C5H5Br2N3 (Pbcn): calculated and measured properties

Volume
- lab: 12.11 Å³/atom (293 K, diffraction)
- calculated, r²SCAN+rVV10: 11.55 Å³/atom